DFT results

Calculations on Cd₈Se₃Te₅ (Pm, No. 6) (Pm order with 46% unlike pairs) with bond-order (force field) yield a V/N of 31.5 Å³/atom. Calculations on CsRbOs₄O₁₂ (I4̄m2, No. 119) with PBEsol yield a V/N of 14.4 Å³/atom. Calculations on hP12-WB₂ with PET-MAD-S 1.6 (machine-learned potential) yield a V/N of 9.1 Å³/atom. Measurements on it find a volume of 8.91 Å³/atom (diffraction). With SevenNet-l3i5 (machine-learned potential), we obtain for Ba2SrTi3O9 (Cmmm) (-1.5% biaxial strain in the (001) plane) a V/N of 12.6 Å³/atom. With PBEsol, we obtain for Au₄In₇Sb (Amm2, No. 38) (at 3 GPa) a V/N of 22.7 Å³/atom. With PBEsol, we obtain for FeMnPtNi (Pmmm, No. 47) a V/N of 12.3 Å³/atom. With PBE, we obtain for CdBe4Au3 (R3) a V/N of 13.5 Å³/atom. With MACE-MPA-0 (machine-learned potential), we obtain for NaScZr2O6 (Fm-3m) a V/N of 14.2 Å³/atom. With LDA, we obtain for 1T-SnSe₂ a V/N of 24.4 Å³/atom. Experiment gives SnSe2 (P-3m1) a volume of 25.73 Å³/atom (diffraction). With PBE+U, we obtain for elpasolite K2LiFeF6 (Fm-3m) a V/N of 13.5 Å³/atom. Calculations on AlGaPAs (Pmc2₁, No. 26) (at 2 GPa) with PBE+D3 yield a V/N of 21.5 Å³/atom. With PBE, we obtain for rock salt SrSe (Fm3̄m, No. 225) a V/N of 31.2 Å³/atom. When it is measured, the volume is 30.23 Å³/atom (diffraction). With MS2, we obtain for GaBNP (Pmn2₁, No. 31) a V/N of 11.6 Å³/atom. Calculations on NaGaH₄ (P4₂/nmc, No. 137) with AM05 yield a V/N of 13.1 Å³/atom. In experiments on NaGaH4 (Cmcm), the volume is 13.32 Å³/atom (diffraction). With SevenNet-l3i5 (machine-learned potential), we obtain for SrMgH4 (Cmc21) (at 2 GPa) a V/N of 12.0 Å³/atom. With PET-OMAD-S (machine-learned potential), we obtain for Ta₅WN₃ (Cm, No. 8) (-1% biaxial strain in the (100) plane) a V/N of 12.8 Å³/atom. With LDA, we obtain for GaIn2BN4 (Pm) a V/N of 11.5 Å³/atom. With rigid-ion Morse (force field), we obtain for MgZnGe₂O₆ (R3, No. 146) (-0.8% uniaxial strain along [0001]) a V/N of 9.8 Å³/atom. Calculations on hexagonal WSi2 (P6222) with revPBE yield a V/N of 13.7 Å³/atom. Experimentally, WSi2 (I4/mmm) has a volume of 13.48 Å³/atom (diffraction). Calculations on Cs₂AuBr₄ (I4/mmm, No. 139) with SevenNet-l3i5 (machine-learned potential) yield a V/N of 39.6 Å³/atom. Calculations on 4H-SiC (at 12 GPa) with PBEsol yield a V/N of 9.9 Å³/atom. In the lab, SiC (24-layer polytype, R3m) at ambient pressure shows a volume of 10.37 Å³/atom (diffraction). Calculations on ThOs₂Si₂ (I4/mmm, No. 139) (-1.5% uniaxial strain along [001]) with PBEsol yield a V/N of 17.0 Å³/atom. With rigid-ion Morse (force field), we obtain for baddeleyite (ZrO₂) a V/N of 11.8 Å³/atom. As measured, it has a volume of 11.88 Å³/atom (diffraction). Calculations on NaLiClI (P4/mmm) with PBE yield a V/N of 26.1 Å³/atom. With PBEsol, we obtain for La₂IrAuSi₂ (Imm2, No. 44) (-3% uniaxial strain along [100]) a V/N of 21.7 Å³/atom. With PET-MAD-S 1.6 (machine-learned potential), we obtain for SrHfN2 (P4/nmm) (at 20 GPa) a V/N of 14.7 Å³/atom. With LDA, we obtain for Sr₂AlBiO₆ (Fm3̄m, No. 225) a V/N of 12.3 Å³/atom. With PBEsol, we obtain for Cd₄S₃Se (P3m1, No. 156) a V/N of 25.5 Å³/atom. Calculations on WZrS₄ (C2, No. 5) with MACE-MPA-0 (machine-learned potential) yield a V/N of 27.6 Å³/atom. Calculations on Mg₂Zn₃Se₅ (R3m, No. 160) with LDA yield a V/N of 23.4 Å³/atom. With LDA, we obtain for Ge₇Sn (P3m1, No. 156) (+2% biaxial strain in the (0001) plane) a V/N of 24.3 Å³/atom. Calculations on ScNiP (F4̄3m, No. 216) with CHGNet 0.3.0 (machine-learned potential) yield a V/N of 15.3 Å³/atom.